Calculated properties

15R-silicon carbide, -1.2% biaxial strain in the (0001) plane; GFN1-xTB (tight binding); cell volume per atom 11.1 A^3/atom; vs lab value: unstrained SiC (P3m1): volume = 10.34 Å³/atom (diffraction)